With GGA-PBE, we obtain for Sr2Bi2O5 (Pnma) a unit cell dimension a of 14.708 Å, a b-axis length of 6.229 Å and a cell length c of 7.747 Å. Experimentally, it has a = 14.307 Å (powder XRD, on the paper's own axes). With CAM-B3LYP, we obtain for Tl6SI4 (P4/mnc) (on the r2SCAN+rVV10 structure) a theoretical bandgap energy of 4.41 eV. In the lab, it shows a band gap of 2.04 eV. Calculations on Ba3InS4Cl (I4/mcm) (on the r2SCAN+rVV10 structure) with DD-RSH-CAM with spin-orbit coupling yield a theoretical minimum direct band gap of 4.71 eV. With PBEsol with ACBN0's U's, we obtain for rock-salt SrTe (Fm-3m) (on the r2SCAN+rVV10 structure) a theoretical bandgap energy of 2.94 eV. Measurements on it find a smallest direct gap of 3.6 eV (optical spectroscopy). With PBEsol+DMFT at 600 K with a fixed double counting, paramagnetic, we obtain for Cs2CuNbSe4 (Fddd) (on the r2SCAN+rVV10 structure) a theoretical bandgap energy of 1.70 eV. Calculations on NiSO4·H2O (C2/c) with r2SCAN+rVV10 (remark: in its own antiferromagnetic order) yield a magnetization M of 0.00 μ_B/atom. With HSE06, corrected for spin-orbit coupling, we obtain for BIBO (BiB3O6) a theoretical bandgap energy of 4.93 eV. In the lab, BiB3O6 (C2) shows a band gap of 4.55 eV (single crystal). Calculations on magnesite (MgCO3) (R-3c) with HSE06+D3 yield an electronic dielectric constant of 2.63. Calculations on rocksalt LaSe with r2SCAN meta-GGA yield a heat of formation of -2.25 eV atom⁻¹. Experimentally, it has a formation enthalpy of -398.5 kJ/mol (298 K). Calculations on RbAuI3 (C2/m) with vdW-DF3-opt2 yield a heat of formation of -0.66 eV atom⁻¹. Calculations on aragonite (CaCO3) with r2SCAN+D4 yield a heat of formation of -2.46 eV atom⁻¹. In the lab, CaCO3 (Pnma) shows a formation enthalpy of -1207 kJ/mol (BaCO3 type, 298 K). Calculations on FeSb2O4 (P42/mbc) with optB86b-vdW yield a mean atomic volume of 15.3 Å3/atom. Measurements on it find a volume of 15.58 Å³/atom (diffraction).